Simulation summary

Within r2SCAN, Al2 Mg1 P2 (P6₃/mmc) (same cell size and shape as MgIn₂P₂) is found to have a bulk modulus B of 38 GPa. Within r2SCAN, Fe2 Mn2 Pt3 (Imm2) (remark: doubtful: it relaxed to a cell whose proportions differ from the given one's by over 8%) is found to have an E_f of -0.21 eV/atom. In experiments on Mo5Si3 (I4/mcm) at ambient pressure, the volume is 14.17 Å³/atom (diffraction). T1-Mo₅Si₃ (pressurized to 2 GPa) was studied in r2SCAN, where its mean atomic volume equals 14.1 Å3/atom. Li1 Pr1 S2 (R-3m) was studied in TM, where its net spin moment equals 0.50 Bohr magnetons per atom. C1 Ti2 (P-3m1) was studied in PBEsol, where its E_f equals -0.67 eV/atom. Within PBEsol, Ga5 In1 P2 Sb4 (P3m1) ((0001)-plane biaxial strain: +1.5%, cell clamped out of plane) is found to have an E_strain of 4.540 meV/atom and a half-trace of the in-plane stress tensor (compression negative) of 1.883 GPa. Within r2SCAN, MgCoO2 (P4/mmm) (remark: not the ground state) is found to have a net spin moment of 0.70 Bohr magnetons per atom. Within r2SCAN, Al1 Zn7 (Fm-3m) is found to have a volumetric mass density of 6.892 g/cm3, an average nearest-neighbor distance ⟨dNN⟩ of 2.743 angstrom, a lattice constant a of 7.759 angstrom and an average of the 12 shortest interatomic distances from the Zn site of 2.743 angstrom. As measured, C18H16N4O2 (P-1) at ambient pressure has a volume of 9.43 Å³/atom (293 K, diffraction). Within HSE06+D3(BJ), C₁₈H₁₆N₄O₂ (P-1) (pressurized to 6 GPa) is found to have a mean atomic volume of 7.2 Å3/atom. H1 N1 Sr2 (Fd-3m) (same cell size and shape as Sr₂NF) was studied in HSE06, where its average nearest-neighbor distance ⟨dNN⟩ equals 2.619 angstrom and its average of the 6 shortest interatomic distances from the H site equals 2.784 angstrom. Within PBEsol, Mg2 Pb4 Se3 Te3 (Cm) (pressurized to 1.5 GPa) is found to have a mean atomic volume of 27.4 Å3/atom. Co8 Cr1 (I4/mmm) (+1.6% uniaxial deformation along [100]) was studied in r2SCAN (remark: doubtful), where its net spin moment equals 1.42 Bohr magnetons per atom. Co5 Ni3 Pt2 (Amm2) was studied in OFR2, where its net spin moment equals 1.15 Bohr magnetons per atom. As1 C1 Mo3 (Cmcm) (+0.5% biaxial strain parallel to (001)) was studied in r2SCAN, where its density of states N(E) averaged over approximately EF ± 0.2 eV equals 0.721 states/eV per atom, its E_strain equals 0.715 meV/atom and its half-trace of the in-plane stress tensor (compression negative) equals 1.586 GPa. Within rVV10, C₁₆H₁₅ (P-1) is found to have a lowest ω_opt(Γ) (< 0 if imaginary) of 49.98 cm⁻¹. Within HSE06, Mg2AlSbN4 (Pmn21) is found to have an electron band mass of 0.26 m₀. Rh1 Sn1 Te1 (P2₁/c) (+1.5% biaxial strain parallel to (010)) was studied in HSE06, where its calculated E_gap equals 0.59 eV. As measured, Al4 O8 Si1 (mullite, Pbam) has a band gap of 7.7 eV (single crystal, electron energy loss). Al4 O8 Si1 (C2/m) was studied in MGGAC, where its calculated E_gap equals 6.00 eV. As measured, unstrained AgInSe2 (chalcopyrite, I-42d) has a band gap of 1.24 eV (300 K). chalcopyrite AgInSe2 (I-42d) (+1% biaxial strain in the (110) plane) was studied in LDA, where its calculated E_gap equals 0.00 eV. In experiments on O2 Si1 (amorphous), the electron mass is 0.5 m_e (film, tunnelling effective mass, thermally grown thin oxide, Fowler-Nordheim tunnelling). Within PBEsol, O2 Si1 (P2₁) ([100], [010] shear strain component = +3%) is found to have an electron band mass of 0.55 m₀. In the lab, Mn2Sn (P63/mmc) shows a saturation moment per atom of 0.9 μB. Ni2In-type Mn2Sn (P63/mmc) (spins alternating (11-20) planes) was studied in r²SCAN-L, where its net spin moment equals 0.00 Bohr magnetons per atom. Within BEEF-vdW, Ba2RuNbO6 (I4/mmm) is found to have a density of states N(E) averaged over approximately EF ± 0.4 eV of 0.334 states/eV per atom, a spin polarization near the Fermi level of -56.43 % and a maximum atom-resolved spin moment of 0.769 μ_B. Fe6CdSi (R-3m) (spins ferromagnetic) was studied in WC, where its net spin moment equals 1.49 Bohr magnetons per atom. VCdBr4 (C2/m) (spins 120° spiral) was studied in HSE06+D3(BJ), where its net spin moment equals 0.00 Bohr magnetons per atom. Within SevenNet-0 (machine-learned potential), Bi1 Li2 O6 Ta1 (R3) is found to have a mean atomic volume of 11.5 Å3/atom. Within PBEsol, Pd2 Pu1 Si2 (I4/mmm) (+0.8% biaxial strain parallel to (110)) is found to have a lattice constant a of 4.017 angstrom, a c-axis lattice parameter of 10.33 angstrom, a volumetric mass density of 10.22 g/cm3, an average nearest-neighbor distance ⟨dNN⟩ of 2.528 angstrom, a minimum first-shell distance around Si of 2.340 angstrom and a longest Si–neighbour distance in the first coordination sphere of 2.455 angstrom. C2 N2 S3 (Pnma) (pressurized to 2 GPa) was studied in optPBE-vdW, where its hole eff. mass (directional harmonic avg.) equals 2.184 m₀. Ni1 Pd1 Si1 (P4/nmm) was studied in r2SCAN, where its volumetric mass density equals 8.497 g/cm3, its average nearest-neighbor distance ⟨dNN⟩ equals 2.321 angstrom, its lattice constant a equals 3.534 angstrom, its c-axis lattice parameter equals 6.046 angstrom and its average of the 8 shortest interatomic distances from the Ni site equals 2.394 angstrom. Within WC, Ga8 Hf1 Mn3 (P3m1) (pressurized to 3 GPa) is found to have a net spin moment of 0.83 Bohr magnetons per atom. Within rMS-RPBEl, C3 Ge1 Si3 Sn1 (P3m1) (-3% uniaxial deformation along [0001]) is found to have a density of states N(E) averaged over approximately EF ± 0.4 eV of 0.107 states/eV per atom and a uniaxial stress (tension positive) of -9.938 GPa. CaCu2Al (R-3m) was studied in PBEsol, where its density of states N(E) averaged over approximately EF ± 0.2 eV equals 0.444 states/eV per atom, its mean Fermi speed equals 7.339 10⁵ m/s, its Voigt–Reuss–Hill shear modulus equals 34.58 GPa, its aggregate Young's modulus Y (VRH) equals 87.24 GPa, its elastic tensor component C11 equals 164.4 GPa and its elastic tensor component C12 equals 53.02 GPa. Ca1 Mg1 Sb2 (I4/mmm) was studied in r2SCAN, where its mean atomic volume equals 27.9 Å3/atom.